First-principles data

crystal, symmetry, case, experiment, theory, remark, highest-frequency Γ mode without LO–TO splitting [cm-1]
hexagonal Sc2O3 (scandia), P6_3/mmc, keeping the In2O3 lattice, "unstrained Sc2O3 (Ia-3): highest zone-centre phonon = 669 cm⁻¹ (powder, Raman)", PBEsol, without LO-TO splitting, 578
monoclinic In2SeS, P2/m, -, -, HSE06, without LO-TO splitting, 321
tetragonal MoVC, I-42d, -, -, PBEsol, without LO-TO splitting, 737
trigonal Ti6O, P-31m, "under uniaxial strain of +3.6% in the [0001] direction, other dimensions fixed", -, r2SCAN, without LO-TO splitting, 472
Ba2ZrSnO6, Fm-3m, at 1.5 GPa, -, r2SCAN, without LO-TO splitting, 787
rock-salt TlBr, Fm-3m, -, TlBr (Pm-3m): zone-centre TO phonon = 43 cm⁻¹ (table mostly at 300 K), r2SCAN, without LO-TO splitting, 56
hexagonal ZnO (zinc(II) oxide), P6_3mc, -, -, Tersoff (force field), without LO-TO splitting, 662
CdAg6Al, P4/mmm, -, -, PET-MAD-S 1.6 (machine-learned potential), without LO-TO splitting, 194
monoclinic In3AlN3P, Cm, -, -, r2SCAN, without LO-TO splitting, 644
Cu3Au-type Ni3In, -, +2.4% axial strain in the [001] direction, -, HSE12, without LO-TO splitting, 257
tetragonal CsKMg2Sb2, P4mm, -, -, PBEsol, without LO-TO splitting, 255
Ir5Au, P4/mmm, -, -, SG4, without LO-TO splitting, 205
spinel MgTi2O4, -, -1% axial strain in the [001] direction, -, HSE06, without LO-TO splitting, 649
rhombohedral HgZn3S3Te, R3m, +1.6% axial strain in the [1-100] direction, -, Stillinger-Weber (force field), without LO-TO splitting, 450
tetragonal Co2NiAl, P4/mmm, pressurized to 6 GPa, -, EAM (force field), doubtful: it relaxed to a cell whose proportions differ from the given one's by over 8%; without LO-TO splitting, 357
β-MoSi2, P6222, -, MoSi2 (I4/mmm): highest zone-centre phonon = 440 cm⁻¹ (Raman scattering), r2SCAN, without LO-TO splitting, 418
GeIn2S2Te2, R3m, on the lattice of SnIn2S2Te2, -, r²SCAN+rVV10, without LO-TO splitting, 232
TaNiAs, P63/mmc, -, -, PET-OMat-S (machine-learned potential), without LO-TO splitting, 330
NbRh3, Pm-3m, +1.5% biaxial strain in the (110) plane, -, PET-OMat-S (machine-learned potential), without LO-TO splitting, 209
cubic Ba2BiTaO6, Fm-3m, -, -, r2SCAN, without LO-TO splitting, 809
trigonal Al4NP2Sb, P3m1, -, -, HSE06, without LO-TO splitting, 728
SnS, P63mc, on the lattice of SnSe, -, rVV10, without LO-TO splitting, 248
orthorhombic GeTiO4, Pmc2_1, -, -, PBEsol, without LO-TO splitting, 910
orthorhombic zinc germanium nitride, Pna2_1, +2.25% equibiaxial strain in (001), "unstrained ZnGeN2 (Pna21): highest zone-centre phonon = 785.9 cm⁻¹ (single crystal, polarized micro-Raman)", r2SCAN, without LO-TO splitting, 766